Computed values

gurimite (Ba$_3$O$_8$V$_2$) by HSE → ε$_{inf}$ 3.53, refr. index 1.88, optical anisotropy Δn 0.015, sub-bandgap reflectance 0.093, α$_e$ 22.6 Å³ per formula unit
Ca$_2$MoO$_6$Sn (P2$_1$/c) by HSE → ε$_{inf}$ 4.39, refr. index 2.09, optical anisotropy Δn 0.020, sub-bandgap reflectance 0.125, α$_e$ 15.4 Å³ per formula unit
BaBi$_2$Mo$_4$O$_{16}$ (C2/c) by r²SCAN → ε$_{inf}$ 4.47, phonon contribution to the static permittivity 21.1, refr. index 2.11, optical anisotropy Δn 0.142, sub-bandgap reflectance 0.128, α$_e$ 42.8 Å³ per formula unit
AgHfO$_7$Si$_2$ (C2) by HSE → ε$_{inf}$ 4.00, refr. index 2.00, optical anisotropy Δn 0.270, sub-bandgap reflectance 0.111, α$_e$ 16.0 Å³ per formula unit
O$_3$Sb$_2$ (Pccn) by r²SCAN → ε$_{inf}$ 4.77, refr. index 2.18, optical anisotropy Δn 0.197, sub-bandgap reflectance 0.138, α$_e$ 11.4 Å³ per formula unit, ω$_{LO}$,max 714 cm⁻¹ [experiment: refractive index 2.35 (orthorhombic, at 589 nm), size of the birefringence 0.17 (valentinite, single crystal)]
C$_{14}$H$_{10}$MnN$_6$Ni (C2/m) by HSE → ε$_{inf}$ 2.72, refr. index 1.65, optical anisotropy Δn 0.131, sub-bandgap reflectance 0.060, α$_e$ 32.3 Å³ per formula unit
Mo$_3$Se$_8$W (P$\bar{6}$m2) by HSE → ε$_{inf}$ 12.2, refr. index 3.50, optical anisotropy Δn 1.375, sub-bandgap reflectance 0.308, α$_e$ 46.7 Å³ per formula unit
2H-AsIn by HSE → ε$_{inf}$ 11.3, refr. index 3.36, optical anisotropy Δn 0.049, sub-bandgap reflectance 0.292, α$_e$ 10.4 Å³ per formula unit [experiment: AsIn (cubic, F-43m): electronic permittivity 11.8; AsIn (phase not stated): refractive index 3.42 (below the gap)]
AsCuO$_4$Tl$_2$ (P2$_1$) by HSE → ε$_{inf}$ 4.38, refr. index 2.09, optical anisotropy Δn 0.047, sub-bandgap reflectance 0.125, α$_e$ 17.9 Å³ per formula unit
Ag$_5$BiF$_8$ (I$\bar{4}$m2) by r²SCAN (remark: has imaginary modes) → ε$_{inf}$ 3.75, phonon contribution to the static permittivity 10.2, refr. index 1.94, optical anisotropy Δn 0.061, sub-bandgap reflectance 0.102, α$_e$ 23.7 Å³ per formula unit
Na3ReO5 (P3121) by HSE → ε$_{inf}$ 2.90, refr. index 1.70, optical anisotropy Δn 0.012, sub-bandgap reflectance 0.068, α$_e$ 10.9 Å³ per formula unit
F$_6$MoNaTl$_2$ (Fm$\bar{3}$m) by r2SCAN+U and HSE06 → ε$_{inf}$ 2.85, phonon contribution to the static permittivity 23.7, refr. index 1.69, optical anisotropy Δn 0.000, sub-bandgap reflectance 0.065, α$_e$ 14.5 Å³ per formula unit
Cs$_2$LiS$_4$V (Fddd) by HSE → ε$_{inf}$ 3.57, refr. index 1.89, optical anisotropy Δn 0.095, sub-bandgap reflectance 0.095, α$_e$ 26.4 Å³ per formula unit
Cl$_6$K$_2$Mo (C2/m) by r2SCAN+U+rVV10 and HSE06 (remark: has imaginary modes) → ε$_{inf}$ 3.19, phonon contribution to the static permittivity 3.53, refr. index 1.79, optical anisotropy Δn 0.039, sub-bandgap reflectance 0.080, α$_e$ 23.6 Å³ per formula unit
AgTaF6 (P-31c) by HSE → ε$_{inf}$ 2.19, refr. index 1.48, optical anisotropy Δn 0.028, sub-bandgap reflectance 0.037, α$_e$ 8.85 Å³ per formula unit
Mg2GaPN4 (Pmn21) by r²SCAN → ε$_{inf}$ 4.36, phonon contribution to the static permittivity 4.32, refr. index 2.09, optical anisotropy Δn 0.120, sub-bandgap reflectance 0.124, α$_e$ 11.1 Å³ per formula unit
NdO$_3$Sc (Pnma) by HSE → ε$_{inf}$ 4.24, refr. index 2.06, optical anisotropy Δn 0.047, sub-bandgap reflectance 0.120, α$_e$ 8.04 Å³ per formula unit [experiment: NdO3Sc (Pnma): refractive index 2.15 (film, ellipsometry at 400 nm)]
AsGaOSr (P6$_3$mc) by HSE → ε$_{inf}$ 6.72, refr. index 2.59, optical anisotropy Δn 0.628, sub-bandgap reflectance 0.196, α$_e$ 13.0 Å³ per formula unit
BaMo$_2$O$_8$Rb$_2$ (R$\bar{3}$m) by r²SCAN (remark: has imaginary modes) → ε$_{inf}$ 2.93, refr. index 1.71, optical anisotropy Δn 0.048, sub-bandgap reflectance 0.069, α$_e$ 22.1 Å³ per formula unit, ω$_{LO}$,max 931 cm⁻¹
Ba3Si4P6 (P21/m) by r²SCAN → ε$_{inf}$ 8.60, refr. index 2.93, optical anisotropy Δn 0.191, sub-bandgap reflectance 0.241, α$_e$ 54.2 Å³ per formula unit, ω$_{LO}$,max 502 cm⁻¹
NH4NiPO4·H2O (Pmn21) by HSE → ε$_{inf}$ 2.66, refr. index 1.63, optical anisotropy Δn 0.053, sub-bandgap reflectance 0.057, α$_e$ 9.66 Å³ per formula unit
Ca$_4$Se$_5$Sn (C2/m) by HSE → ε$_{inf}$ 6.26, refr. index 2.50, optical anisotropy Δn 0.048, sub-bandgap reflectance 0.184, α$_e$ 39.8 Å³ per formula unit
Cl$_4$Gd$_2$S (C2/c) by r2SCAN and HSE06 → ε$_{inf}$ 4.14, phonon contribution to the static permittivity 8.64, refr. index 2.03, optical anisotropy Δn 0.073, sub-bandgap reflectance 0.116, α$_e$ 20.4 Å³ per formula unit
O$_9$P$_2$Te$_2$ (Cc) by r²SCAN → ε$_{inf}$ 3.65, phonon contribution to the static permittivity 11.5, refr. index 1.91, optical anisotropy Δn 0.106, sub-bandgap reflectance 0.098, α$_e$ 19.2 Å³ per formula unit [experiment: size of the birefringence 0.1061 (at 1013.98 nm, from measured refractive indices)]
GeRuS (Pmn2$_1$) by HSE → ε$_{inf}$ 15.4, refr. index 3.93, optical anisotropy Δn 0.302, sub-bandgap reflectance 0.353, α$_e$ 9.45 Å³ per formula unit
B$_2$Be$_2$CaFNaO$_6$ (Cc) by r²SCAN → ε$_{inf}$ 2.55, phonon contribution to the static permittivity 5.06, refr. index 1.60, optical anisotropy Δn 0.078, sub-bandgap reflectance 0.053, α$_e$ 10.7 Å³ per formula unit
BK$_2$LiO$_3$ (C2) by r²SCAN → ε$_{inf}$ 2.47, phonon contribution to the static permittivity 6.19, refr. index 1.57, optical anisotropy Δn 0.048, sub-bandgap reflectance 0.050, α$_e$ 7.42 Å³ per formula unit
α-CrF4 (P42/mnm) by HSE → ε$_{inf}$ 2.58, refr. index 1.61, optical anisotropy Δn 0.008, sub-bandgap reflectance 0.054, α$_e$ 4.90 Å³ per formula unit
CaAl4S7 (Pmn21) by HSE → ε$_{inf}$ 4.06, refr. index 2.01, optical anisotropy Δn 0.035, sub-bandgap reflectance 0.113, α$_e$ 34.6 Å³ per formula unit
Cu3O2(BO3) (P21/c) by PBEsol+U → ε$_{inf}$ 10.2, phonon contribution to the static permittivity 3.49, refr. index 3.19, optical anisotropy Δn 1.423, sub-bandgap reflectance 0.273, α$_e$ 16.2 Å³ per formula unit
MgGaAlO4 (P4122) by r²SCAN → ε$_{inf}$ 3.24, phonon contribution to the static permittivity 5.59, refr. index 1.80, optical anisotropy Δn 0.001, sub-bandgap reflectance 0.082, α$_e$ 6.94 Å³ per formula unit
CaF$_6$Rh (R$\bar{3}$) by HSE → ε$_{inf}$ 2.39, refr. index 1.55, optical anisotropy Δn 0.019, sub-bandgap reflectance 0.046, α$_e$ 8.83 Å³ per formula unit